Calculated properties

MnLa2O4 (P4_2/ncm)
functional: r²SCAN+U
volume: 15 Å³/atom

SiB2S (I-42d)
functional: r2SCAN
formation energy: 0.0 eV/atom

Sr2CoNbO6 (Fm-3m), (311) surface, no spin
functional: r²SCAN+U
remark: may be polar
surface energy: 2.1 J/m2

alpha-HfNI
functional: HSE06
computed least direct gap: 2.64 eV
computed band gap with spin-orbit coupling: 2.54 eV

Bi3Ba8SbSe2 (C2)
functional: r2SCAN
magnetic moment: 0.0 μB/atom

CaB6 (Pm-3m)
functional: r²SCAN+rVV10
density: 2.47 g/cm³
energy above competing phases: -136 meV/atom
cohesive energy: 6.19 eV/atom
experimental value: density = 2.45 g/cm³

Sc3K3Te2Se4(01-14) (P-3m1)
functional: r²SCAN+rVV10
surface energy: 0.4 J/m2

vaterite LuBO3 (C2/c)
functional: r2SCAN
hole self-trapping energy: 0.48 eV
depth of the self-trapped hole's level: 1.92 eV
depth of the level of a hole self-trapped on O: 1.92 eV

Nb2GaLi7O10(1-10) (P-1)
functional: r2SCAN
surface energy: 0.9 J/m2

SrSn(PO4)2 (C2/c)
functional: an estimate of Ce³⁺'s light (r²SCAN+U ΔSCF and a learned potential's force constants)
estimated Stokes shift of Ce³⁺: 0.13 eV
estimated width of each of Ce³⁺'s two emission bands at 300 K: 150 meV

Y4Cs5O8 (R-3m)
functional: r²SCAN+rVV10
formation energy: -2.6 eV/atom

Zn3Tc11Mo9Si37 (P4mm), no spin
functional: r2SCAN
formation energy: -0.5 eV/atom

Pb4Pt3Sn5O24 (P2)
functional: r²SCAN+rVV10
computed band gap: 0.5 eV

CoTi4(PO4)6 (R-3)
functional: r²SCAN+U
remark: the magnetic order is undecided
largest atomic moment: 2.69 μB
magnetisation: 0.08 T
lead of parallel spins over the best other order: 0.0 meV per magnetic atom

ZnCaSi (P6_3/mmc)
functional: r2SCAN
bulk modulus: 60 GPa

CdTe (P6422)
functional: HSE06
computed least direct gap: 1.08 eV
experimental value: CdTe (cubic, F-43m): band gap = 1.45 eV

Bi5PtSr8 (I-4)
functional: r²SCAN+rVV10
bulk modulus: 33 GPa

Cs18Ti4O17 (P-1), interstitial O
functional: r2SCAN
binding energy of one added O atom: 1.23 eV
volume that one added O atom takes up: 11.6 Å³
change of the cell's net moment with one O atom added: 0.00 μB

PdHfLi (P4/nmm)
functional: r2SCAN
computed band gap: 0.0 eV

WC-type ZrS(10-10)
functional: r²SCAN+rVV10
surface energy: 1.9 J/m2

Hf3CBi (Cmcm)
functional: r2SCAN
magnetic moment: 0.0 μB/atom

YLi3I6 (C2)
functional: r2SCAN
volume: 34 Å³/atom

Cd3Hg2SeS4 (I-4m2)
functional: r²SCAN+rVV10
density: 6.06 g/cm³
energy above competing phases: 20 meV/atom
cohesive energy: 2.60 eV/atom

GaAuO2 (I-4m2)
functional: r2SCAN
magnetic moment: 0.0 μB/atom

AgTi3S6 (P-31m), (2-1-12) surface
functional: r2SCAN
surface energy: 0.3 J/m2

ReSm3O8(100) (P2_1/c)
functional: r2SCAN
surface energy: 0.8 J/m2

Zr3Y6N8F2(001) (P-1)
functional: r²SCAN+rVV10
surface energy: 1.0 J/m2

ScCsSe2 (R3m)
functional: r2SCAN
volume: 29 Å³/atom

Ti4Hf8ScMg3N16 (I4/mmm)
functional: r2SCAN
volume: 11 Å³/atom

Rh4Ga4Cu6YLaO24 (P2/m)
functional: HSE06
computed band gap with spin-orbit coupling: 1.09 eV

MnFe3Co2Si2 (R3m)
functional: r2SCAN
density: 7.66 g/cm³
energy above competing phases: 52 meV/atom
cohesive energy: 4.81 eV/atom
states at Fermi level: 0.50 per eV per atom

TiClF3 (I4_1/a)
functional: r2SCAN
shear modulus: 3 GPa
Young's modulus: 9 GPa